Simulation summary

Cu2GaBSe4 (I-4) / r²SCAN / a-axis lattice thermal conductivity at 300 K (r2SCAN, phonon BTE): 5.19 W/(m·K) / lattice thermal cond. κ_latt ∥ b (T = 300 K, r2SCAN, Boltzmann eq.): 5.19 W/(m·K) / lattice thermal conductivity κL in the c direction at 300 K from the phonon BTE with the r2SCAN functional: 5.70 W/(m·K) / phonon MFP at 50% of cumulative κL at 300 K from the Boltzmann transport equation with r2SCAN: 115.4 nm / isotope-pure κph at T = 300 K, averaged over directions (BTE, r2SCAN): 5.46 W/(m·K) / four-phonon (4ph) share of scattering among the phonons responsible for heat transport at 300 K from the Peierls–Boltzmann equation in r2SCAN: 9.0 %
KSn (I4_1/acd, #142) / r²SCAN / a-axis lattice thermal conductivity at 300 K (r2SCAN, phonon BTE): 0.40 W/(m·K) / lattice thermal cond. κ_latt ∥ b (T = 300 K, r2SCAN, Boltzmann eq.): 0.40 W/(m·K) / lattice thermal conductivity κL in the c direction at 300 K from the phonon BTE with the r2SCAN functional: 0.35 W/(m·K) / phonon MFP at 50% of cumulative κL at 300 K from the Boltzmann transport equation with r2SCAN: 22.5 nm / isotope-pure κph at T = 300 K, averaged over directions (BTE, r2SCAN): 0.38 W/(m·K) / four-phonon (4ph) share of scattering among the phonons responsible for heat transport at 300 K from the Peierls–Boltzmann equation in r2SCAN: 10.7 %
Ga2Te3 (Cc) / r²SCAN / a-axis lattice thermal conductivity at 300 K (r2SCAN, phonon BTE): 3.50 W/(m·K) / lattice thermal cond. κ_latt ∥ b (T = 300 K, r2SCAN, Boltzmann eq.): 2.67 W/(m·K) / lattice thermal conductivity κL in the c direction at 300 K from the phonon BTE with the r2SCAN functional: 3.76 W/(m·K) / phonon MFP at 50% of cumulative κL at 300 K from the Boltzmann transport equation with r2SCAN: 77.4 nm / isotope-pure κph at T = 300 K, averaged over directions (BTE, r2SCAN): 3.31 W/(m·K) / four-phonon (4ph) share of scattering among the phonons responsible for heat transport at 300 K from the Peierls–Boltzmann equation in r2SCAN: 11.0 % [observed: Ga2Te3 (sphalerite, F-43m): thermal conductivity = 1.4 W/(m K) (approximate)]
Ca3PbSe4 (Pm-3m, #221) / r²SCAN+rVV10 / a-axis lattice thermal conductivity at 300 K (r2SCAN, phonon BTE): 7.34 W/(m·K) / lattice thermal cond. κ_latt ∥ b (T = 300 K, r2SCAN, Boltzmann eq.): 7.34 W/(m·K) / lattice thermal conductivity κL in the c direction at 300 K from the phonon BTE with the r2SCAN functional: 7.34 W/(m·K) / phonon MFP at 50% of cumulative κL at 300 K from the Boltzmann transport equation with r2SCAN: 35.9 nm / isotope-pure κph at T = 300 K, averaged over directions (BTE, r2SCAN): 7.53 W/(m·K) / four-phonon (4ph) share of scattering among the phonons responsible for heat transport at 300 K from the Peierls–Boltzmann equation in r2SCAN: 13.0 %
Sr3InP3 (Pnma, #62) / r²SCAN+rVV10 / a-axis lattice thermal conductivity at 300 K (r2SCAN, phonon BTE): 1.41 W/(m·K) / lattice thermal cond. κ_latt ∥ b (T = 300 K, r2SCAN, Boltzmann eq.): 3.31 W/(m·K) / lattice thermal conductivity κL in the c direction at 300 K from the phonon BTE with the r2SCAN functional: 1.69 W/(m·K) / phonon MFP at 50% of cumulative κL at 300 K from the Boltzmann transport equation with r2SCAN: 26.5 nm / isotope-pure κph at T = 300 K, averaged over directions (BTE, r2SCAN): 2.14 W/(m·K) / four-phonon (4ph) share of scattering among the phonons responsible for heat transport at 300 K from the Peierls–Boltzmann equation in r2SCAN: 6.7 %
Cd5OS4 (I-4m2, #119) / r²SCAN / a-axis lattice thermal conductivity at 300 K (r2SCAN, phonon BTE): 6.67 W/(m·K) / lattice thermal cond. κ_latt ∥ b (T = 300 K, r2SCAN, Boltzmann eq.): 6.67 W/(m·K) / lattice thermal conductivity κL in the c direction at 300 K from the phonon BTE with the r2SCAN functional: 4.33 W/(m·K) / phonon MFP at 50% of cumulative κL at 300 K from the Boltzmann transport equation with r2SCAN: 63.4 nm / isotope-pure κph at T = 300 K, averaged over directions (BTE, r2SCAN): 6.04 W/(m·K) / four-phonon (4ph) share of scattering among the phonons responsible for heat transport at 300 K from the Peierls–Boltzmann equation in r2SCAN: 29.1 %
Na2Zn2O3 (P4_32_12, #96) / r²SCAN / a-axis lattice thermal conductivity at 300 K (r2SCAN, phonon BTE): 3.69 W/(m·K) / lattice thermal cond. κ_latt ∥ b (T = 300 K, r2SCAN, Boltzmann eq.): 3.69 W/(m·K) / lattice thermal conductivity κL in the c direction at 300 K from the phonon BTE with the r2SCAN functional: 3.57 W/(m·K) / phonon MFP at 50% of cumulative κL at 300 K from the Boltzmann transport equation with r2SCAN: 34.5 nm / isotope-pure κph at T = 300 K, averaged over directions (BTE, r2SCAN): 3.67 W/(m·K) / four-phonon (4ph) share of scattering among the phonons responsible for heat transport at 300 K from the Peierls–Boltzmann equation in r2SCAN: 10.0 %
yttrium oxyorthogermanate (Y2GeO5) (C2/c, #15) / r²SCAN / a-axis lattice thermal conductivity at 300 K (r2SCAN, phonon BTE): 3.29 W/(m·K) / lattice thermal cond. κ_latt ∥ b (T = 300 K, r2SCAN, Boltzmann eq.): 3.37 W/(m·K) / lattice thermal conductivity κL in the c direction at 300 K from the phonon BTE with the r2SCAN functional: 3.06 W/(m·K) / phonon MFP at 50% of cumulative κL at 300 K from the Boltzmann transport equation with r2SCAN: 21.8 nm / isotope-pure κph at T = 300 K, averaged over directions (BTE, r2SCAN): 3.24 W/(m·K) / four-phonon (4ph) share of scattering among the phonons responsible for heat transport at 300 K from the Peierls–Boltzmann equation in r2SCAN: 7.7 %
GaGeSe (R-3m, #166) / r²SCAN+rVV10 / a-axis lattice thermal conductivity at 300 K (r2SCAN, phonon BTE): 19.70 W/(m·K) / lattice thermal cond. κ_latt ∥ b (T = 300 K, r2SCAN, Boltzmann eq.): 19.70 W/(m·K) / lattice thermal conductivity κL in the c direction at 300 K from the phonon BTE with the r2SCAN functional: 2.19 W/(m·K) / phonon MFP at 50% of cumulative κL at 300 K from the Boltzmann transport equation with r2SCAN: 94.0 nm / isotope-pure κph at T = 300 K, averaged over directions (BTE, r2SCAN): 14.65 W/(m·K) / four-phonon (4ph) share of scattering among the phonons responsible for heat transport at 300 K from the Peierls–Boltzmann equation in r2SCAN: 6.8 %
GaAlBi2 (R3m, #160) / r²SCAN+rVV10 (remark: without scattering by electrons; metallic, and in good metals electrons carry most of the heat; the lattice part leaves out scattering by electrons, so may be too high) / a-axis lattice thermal conductivity at 300 K (r2SCAN, phonon BTE): 17.78 W/(m·K) / lattice thermal cond. κ_latt ∥ b (T = 300 K, r2SCAN, Boltzmann eq.): 17.78 W/(m·K) / lattice thermal conductivity κL in the c direction at 300 K from the phonon BTE with the r2SCAN functional: 16.39 W/(m·K) / isotope-pure κph at T = 300 K, averaged over directions (BTE, r2SCAN): 17.38 W/(m·K) / lattice contribution to the thermal conductivity at 300 K, maximized over direction (Boltzmann equation, r2SCAN functional): 17.78 W/(m·K)
molybdenum sulfide selenide (MoSeS) (P-3m1, #164) / r²SCAN+rVV10 / a-axis lattice thermal conductivity at 300 K (r2SCAN, phonon BTE): 65.37 W/(m·K) / lattice thermal cond. κ_latt ∥ b (T = 300 K, r2SCAN, Boltzmann eq.): 65.37 W/(m·K) / lattice thermal conductivity κL in the c direction at 300 K from the phonon BTE with the r2SCAN functional: 1.69 W/(m·K) / phonon MFP at 50% of cumulative κL at 300 K from the Boltzmann transport equation with r2SCAN: 131.7 nm / isotope-pure κph at T = 300 K, averaged over directions (BTE, r2SCAN): 49.69 W/(m·K) / four-phonon (4ph) share of scattering among the phonons responsible for heat transport at 300 K from the Peierls–Boltzmann equation in r2SCAN: 2.0 %
defect chalcopyrite zinc indium selenide / r²SCAN / a-axis lattice thermal conductivity at 300 K (r2SCAN, phonon BTE): 4.79 W/(m·K) / lattice thermal cond. κ_latt ∥ b (T = 300 K, r2SCAN, Boltzmann eq.): 4.79 W/(m·K) / lattice thermal conductivity κL in the c direction at 300 K from the phonon BTE with the r2SCAN functional: 5.64 W/(m·K) / phonon MFP at 50% of cumulative κL at 300 K from the Boltzmann transport equation with r2SCAN: 83.0 nm / isotope-pure κph at T = 300 K, averaged over directions (BTE, r2SCAN): 5.16 W/(m·K) / four-phonon (4ph) share of scattering among the phonons responsible for heat transport at 300 K from the Peierls–Boltzmann equation in r2SCAN: 10.3 %
Cu2ZnSiTe3S (Cm, #8) / r²SCAN / a-axis lattice thermal conductivity at 300 K (r2SCAN, phonon BTE): 6.05 W/(m·K) / lattice thermal cond. κ_latt ∥ b (T = 300 K, r2SCAN, Boltzmann eq.): 6.40 W/(m·K) / lattice thermal conductivity κL in the c direction at 300 K from the phonon BTE with the r2SCAN functional: 5.91 W/(m·K) / phonon MFP at 50% of cumulative κL at 300 K from the Boltzmann transport equation with r2SCAN: 116.3 nm / isotope-pure κph at T = 300 K, averaged over directions (BTE, r2SCAN): 6.14 W/(m·K) / four-phonon (4ph) share of scattering among the phonons responsible for heat transport at 300 K from the Peierls–Boltzmann equation in r2SCAN: 11.6 %
Sr2ScTaO6 (P21/c) / r²SCAN / a-axis lattice thermal conductivity at 300 K (r2SCAN, phonon BTE): 3.21 W/(m·K) / lattice thermal cond. κ_latt ∥ b (T = 300 K, r2SCAN, Boltzmann eq.): 3.54 W/(m·K) / lattice thermal conductivity κL in the c direction at 300 K from the phonon BTE with the r2SCAN functional: 3.26 W/(m·K) / phonon MFP at 50% of cumulative κL at 300 K from the Boltzmann transport equation with r2SCAN: 18.1 nm / isotope-pure κph at T = 300 K, averaged over directions (BTE, r2SCAN): 3.36 W/(m·K) / four-phonon (4ph) share of scattering among the phonons responsible for heat transport at 300 K from the Peierls–Boltzmann equation in r2SCAN: 12.3 %
LiZn2AlSe4 (I-42m, #121) / r²SCAN / a-axis lattice thermal conductivity at 300 K (r2SCAN, phonon BTE): 10.53 W/(m·K) / lattice thermal cond. κ_latt ∥ b (T = 300 K, r2SCAN, Boltzmann eq.): 10.53 W/(m·K) / lattice thermal conductivity κL in the c direction at 300 K from the phonon BTE with the r2SCAN functional: 11.46 W/(m·K) / phonon MFP at 50% of cumulative κL at 300 K from the Boltzmann transport equation with r2SCAN: 136.1 nm / isotope-pure κph at T = 300 K, averaged over directions (BTE, r2SCAN): 11.41 W/(m·K) / four-phonon (4ph) share of scattering among the phonons responsible for heat transport at 300 K from the Peierls–Boltzmann equation in r2SCAN: 14.8 %
SrBi2Te4 (R-3m, #166) / r²SCAN+rVV10 / a-axis lattice thermal conductivity at 300 K (r2SCAN, phonon BTE): 2.36 W/(m·K) / lattice thermal cond. κ_latt ∥ b (T = 300 K, r2SCAN, Boltzmann eq.): 2.36 W/(m·K) / lattice thermal conductivity κL in the c direction at 300 K from the phonon BTE with the r2SCAN functional: 0.81 W/(m·K) / phonon MFP at 50% of cumulative κL at 300 K from the Boltzmann transport equation with r2SCAN: 28.3 nm / isotope-pure κph at T = 300 K, averaged over directions (BTE, r2SCAN): 1.85 W/(m·K) / four-phonon (4ph) share of scattering among the phonons responsible for heat transport at 300 K from the Peierls–Boltzmann equation in r2SCAN: 8.0 %
Ga4GeBi2Se (I-42m) / r²SCAN+rVV10 (remark: without scattering by electrons) / a-axis lattice thermal conductivity at 300 K (r2SCAN, phonon BTE): 6.00 W/(m·K) / lattice thermal cond. κ_latt ∥ b (T = 300 K, r2SCAN, Boltzmann eq.): 6.00 W/(m·K) / lattice thermal conductivity κL in the c direction at 300 K from the phonon BTE with the r2SCAN functional: 4.68 W/(m·K) / isotope-pure κph at T = 300 K, averaged over directions (BTE, r2SCAN): 5.60 W/(m·K) / lattice contribution to the thermal conductivity at 300 K, maximized over direction (Boltzmann equation, r2SCAN functional): 6.00 W/(m·K)
cubic boron arsenide (F-43m, #216) / r²SCAN / a-axis lattice thermal conductivity at 300 K (r2SCAN, phonon BTE): 1412.33 W/(m·K) / lattice thermal cond. κ_latt ∥ b (T = 300 K, r2SCAN, Boltzmann eq.): 1412.33 W/(m·K) / lattice thermal conductivity κL in the c direction at 300 K from the phonon BTE with the r2SCAN functional: 1412.33 W/(m·K) / phonon MFP at 50% of cumulative κL at 300 K from the Boltzmann transport equation with r2SCAN: 1301.4 nm / isotope-pure κph at T = 300 K, averaged over directions (BTE, r2SCAN): 1660.36 W/(m·K) / four-phonon (4ph) share of scattering among the phonons responsible for heat transport at 300 K from the Peierls–Boltzmann equation in r2SCAN: 24.0 % [observed: thermal conductivity = 1000 W/(m K) (zincblende, single crystal, grown by chemical vapor transport), thermal conductivity = 1320 W/(m K) (295 K)]
zinc polonide (ZnPo) (F-43m, #216) / r²SCAN+rVV10 / a-axis lattice thermal conductivity at 300 K (r2SCAN, phonon BTE): 10.98 W/(m·K) / lattice thermal cond. κ_latt ∥ b (T = 300 K, r2SCAN, Boltzmann eq.): 10.98 W/(m·K) / lattice thermal conductivity κL in the c direction at 300 K from the phonon BTE with the r2SCAN functional: 10.98 W/(m·K) / phonon MFP at 50% of cumulative κL at 300 K from the Boltzmann transport equation with r2SCAN: 246.0 nm / isotope-pure κph at T = 300 K, averaged over directions (BTE, r2SCAN): 11.14 W/(m·K) / four-phonon (4ph) share of scattering among the phonons responsible for heat transport at 300 K from the Peierls–Boltzmann equation in r2SCAN: 44.0 %
wurtzite zinc selenide (P6_3mc, #186) / r²SCAN / a-axis lattice thermal conductivity at 300 K (r2SCAN, phonon BTE): 16.56 W/(m·K) / lattice thermal cond. κ_latt ∥ b (T = 300 K, r2SCAN, Boltzmann eq.): 16.56 W/(m·K) / lattice thermal conductivity κL in the c direction at 300 K from the phonon BTE with the r2SCAN functional: 17.54 W/(m·K) / phonon MFP at 50% of cumulative κL at 300 K from the Boltzmann transport equation with r2SCAN: 106.5 nm / isotope-pure κph at T = 300 K, averaged over directions (BTE, r2SCAN): 17.87 W/(m·K) / four-phonon (4ph) share of scattering among the phonons responsible for heat transport at 300 K from the Peierls–Boltzmann equation in r2SCAN: 16.8 % [observed: ZnSe (F-43m): thermal conductivity = 18 W/(m K) (300 K, CVD material), thermal conductivity = 0.19 W/(cm K) (298 K)]
wurtzite-derived orthorhombic zinc tin nitride (Pna2_1, #33) / r²SCAN+rVV10 / a-axis lattice thermal conductivity at 300 K (r2SCAN, phonon BTE): 47.16 W/(m·K) / lattice thermal cond. κ_latt ∥ b (T = 300 K, r2SCAN, Boltzmann eq.): 46.71 W/(m·K) / lattice thermal conductivity κL in the c direction at 300 K from the phonon BTE with the r2SCAN functional: 48.59 W/(m·K) / phonon MFP at 50% of cumulative κL at 300 K from the Boltzmann transport equation with r2SCAN: 270.2 nm / isotope-pure κph at T = 300 K, averaged over directions (BTE, r2SCAN): 55.79 W/(m·K) / four-phonon (4ph) share of scattering among the phonons responsible for heat transport at 300 K from the Peierls–Boltzmann equation in r2SCAN: 5.7 %
K2Mg3SiP4 (C222) / r²SCAN / a-axis lattice thermal conductivity at 300 K (r2SCAN, phonon BTE): 2.50 W/(m·K) / lattice thermal cond. κ_latt ∥ b (T = 300 K, r2SCAN, Boltzmann eq.): 0.81 W/(m·K) / lattice thermal conductivity κL in the c direction at 300 K from the phonon BTE with the r2SCAN functional: 2.50 W/(m·K) / phonon MFP at 50% of cumulative κL at 300 K from the Boltzmann transport equation with r2SCAN: 5.4 nm / isotope-pure κph at T = 300 K, averaged over directions (BTE, r2SCAN): 1.97 W/(m·K) / four-phonon (4ph) share of scattering among the phonons responsible for heat transport at 300 K from the Peierls–Boltzmann equation in r2SCAN: 16.8 %
CdZnSeS (R3m, #160) / r²SCAN+rVV10 / a-axis lattice thermal conductivity at 300 K (r2SCAN, phonon BTE): 10.07 W/(m·K) / lattice thermal cond. κ_latt ∥ b (T = 300 K, r2SCAN, Boltzmann eq.): 10.07 W/(m·K) / lattice thermal conductivity κL in the c direction at 300 K from the phonon BTE with the r2SCAN functional: 8.50 W/(m·K) / phonon MFP at 50% of cumulative κL at 300 K from the Boltzmann transport equation with r2SCAN: 90.2 nm / isotope-pure κph at T = 300 K, averaged over directions (BTE, r2SCAN): 9.91 W/(m·K) / four-phonon (4ph) share of scattering among the phonons responsible for heat transport at 300 K from the Peierls–Boltzmann equation in r2SCAN: 24.0 %
Mg2CdSeS2 (Cmc2_1, #36) / r²SCAN+rVV10 / a-axis lattice thermal conductivity at 300 K (r2SCAN, phonon BTE): 5.55 W/(m·K) / lattice thermal cond. κ_latt ∥ b (T = 300 K, r2SCAN, Boltzmann eq.): 6.27 W/(m·K) / lattice thermal conductivity κL in the c direction at 300 K from the phonon BTE with the r2SCAN functional: 7.46 W/(m·K) / phonon MFP at 50% of cumulative κL at 300 K from the Boltzmann transport equation with r2SCAN: 137.5 nm / isotope-pure κph at T = 300 K, averaged over directions (BTE, r2SCAN): 6.58 W/(m·K) / four-phonon (4ph) share of scattering among the phonons responsible for heat transport at 300 K from the Peierls–Boltzmann equation in r2SCAN: 13.6 %
forsterite (magnesium orthosilicate) (Pnma, #62) / r²SCAN / a-axis lattice thermal conductivity at 300 K (r2SCAN, phonon BTE): 6.55 W/(m·K) / lattice thermal cond. κ_latt ∥ b (T = 300 K, r2SCAN, Boltzmann eq.): 12.11 W/(m·K) / lattice thermal conductivity κL in the c direction at 300 K from the phonon BTE with the r2SCAN functional: 14.00 W/(m·K) / phonon MFP at 50% of cumulative κL at 300 K from the Boltzmann transport equation with r2SCAN: 29.9 nm / isotope-pure κph at T = 300 K, averaged over directions (BTE, r2SCAN): 11.10 W/(m·K) / four-phonon (4ph) share of scattering among the phonons responsible for heat transport at 300 K from the Peierls–Boltzmann equation in r2SCAN: 3.9 % [observed: thermal conductivity = 3 W/(m K) (forsterite, ceramic, approximate typical value), thermal conductivity = 5.15 W/(m K) (forsterite, 295 K)]
double perovskite LiLa2SbO6 / r²SCAN / a-axis lattice thermal conductivity at 300 K (r2SCAN, phonon BTE): 2.84 W/(m·K) / lattice thermal cond. κ_latt ∥ b (T = 300 K, r2SCAN, Boltzmann eq.): 2.05 W/(m·K) / lattice thermal conductivity κL in the c direction at 300 K from the phonon BTE with the r2SCAN functional: 2.71 W/(m·K) / phonon MFP at 50% of cumulative κL at 300 K from the Boltzmann transport equation with r2SCAN: 29.5 nm / isotope-pure κph at T = 300 K, averaged over directions (BTE, r2SCAN): 2.61 W/(m·K) / four-phonon (4ph) share of scattering among the phonons responsible for heat transport at 300 K from the Peierls–Boltzmann equation in r2SCAN: 7.3 %
double perovskite strontium yttrium tantalate / r²SCAN / a-axis lattice thermal conductivity at 300 K (r2SCAN, phonon BTE): 3.08 W/(m·K) / lattice thermal cond. κ_latt ∥ b (T = 300 K, r2SCAN, Boltzmann eq.): 3.04 W/(m·K) / lattice thermal conductivity κL in the c direction at 300 K from the phonon BTE with the r2SCAN functional: 3.22 W/(m·K) / phonon MFP at 50% of cumulative κL at 300 K from the Boltzmann transport equation with r2SCAN: 25.3 nm / isotope-pure κph at T = 300 K, averaged over directions (BTE, r2SCAN): 3.15 W/(m·K) / four-phonon (4ph) share of scattering among the phonons responsible for heat transport at 300 K from the Peierls–Boltzmann equation in r2SCAN: 10.1 %
Al2Ge4O11 (P-1) / r²SCAN+rVV10 / a-axis lattice thermal conductivity at 300 K (r2SCAN, phonon BTE): 7.24 W/(m·K) / lattice thermal cond. κ_latt ∥ b (T = 300 K, r2SCAN, Boltzmann eq.): 7.82 W/(m·K) / lattice thermal conductivity κL in the c direction at 300 K from the phonon BTE with the r2SCAN functional: 2.54 W/(m·K) / phonon MFP at 50% of cumulative κL at 300 K from the Boltzmann transport equation with r2SCAN: 19.2 nm / isotope-pure κph at T = 300 K, averaged over directions (BTE, r2SCAN): 6.58 W/(m·K) / four-phonon (4ph) share of scattering among the phonons responsible for heat transport at 300 K from the Peierls–Boltzmann equation in r2SCAN: 17.0 %
MgAs2 (I4_122, #98) / r²SCAN / a-axis lattice thermal conductivity at 300 K (r2SCAN, phonon BTE): 6.24 W/(m·K) / lattice thermal cond. κ_latt ∥ b (T = 300 K, r2SCAN, Boltzmann eq.): 6.24 W/(m·K) / lattice thermal conductivity κL in the c direction at 300 K from the phonon BTE with the r2SCAN functional: 9.18 W/(m·K) / phonon MFP at 50% of cumulative κL at 300 K from the Boltzmann transport equation with r2SCAN: 68.0 nm / isotope-pure κph at T = 300 K, averaged over directions (BTE, r2SCAN): 7.29 W/(m·K) / four-phonon (4ph) share of scattering among the phonons responsible for heat transport at 300 K from the Peierls–Boltzmann equation in r2SCAN: 8.0 %
Mn3Si2Se6 (P-31c, #163) / r²SCAN (remark: without scattering by spins) / a-axis lattice thermal conductivity at 300 K (r2SCAN, phonon BTE): 1.95 W/(m·K) / lattice thermal cond. κ_latt ∥ b (T = 300 K, r2SCAN, Boltzmann eq.): 1.95 W/(m·K) / lattice thermal conductivity κL in the c direction at 300 K from the phonon BTE with the r2SCAN functional: 1.20 W/(m·K) / isotope-pure κph at T = 300 K, averaged over directions (BTE, r2SCAN): 1.72 W/(m·K) / lattice contribution to the thermal conductivity at 300 K, maximized over direction (Boltzmann equation, r2SCAN functional): 1.95 W/(m·K)
chalcostibite copper antimony disulfide / r²SCAN+rVV10 / a-axis lattice thermal conductivity at 300 K (r2SCAN, phonon BTE): 3.45 W/(m·K) / lattice thermal cond. κ_latt ∥ b (T = 300 K, r2SCAN, Boltzmann eq.): 4.73 W/(m·K) / lattice thermal conductivity κL in the c direction at 300 K from the phonon BTE with the r2SCAN functional: 2.05 W/(m·K) / phonon MFP at 50% of cumulative κL at 300 K from the Boltzmann transport equation with r2SCAN: 71.5 nm / isotope-pure κph at T = 300 K, averaged over directions (BTE, r2SCAN): 3.43 W/(m·K) / four-phonon (4ph) share of scattering among the phonons responsible for heat transport at 300 K from the Peierls–Boltzmann equation in r2SCAN: 15.5 % [observed: thermal conductivity = 1.5 W/(m K) (300 K)]
calcium metagermanate wollastonite / r²SCAN / a-axis lattice thermal conductivity at 300 K (r2SCAN, phonon BTE): 2.93 W/(m·K) / lattice thermal cond. κ_latt ∥ b (T = 300 K, r2SCAN, Boltzmann eq.): 2.76 W/(m·K) / lattice thermal conductivity κL in the c direction at 300 K from the phonon BTE with the r2SCAN functional: 2.36 W/(m·K) / phonon MFP at 50% of cumulative κL at 300 K from the Boltzmann transport equation with r2SCAN: 41.5 nm / isotope-pure κph at T = 300 K, averaged over directions (BTE, r2SCAN): 2.71 W/(m·K) / four-phonon (4ph) share of scattering among the phonons responsible for heat transport at 300 K from the Peierls–Boltzmann equation in r2SCAN: 16.0 %